C26H26S2 (P-1): theory against experiment

Volume. Calculations give 9.089 Å³/atom with r²SCAN+D3(BJ), 9.01 Å³/atom with r²SCAN+rVV10 and 9.056 Å³/atom with rVV10. Experiment gives 9.44 Å³/atom (120 K, diffraction).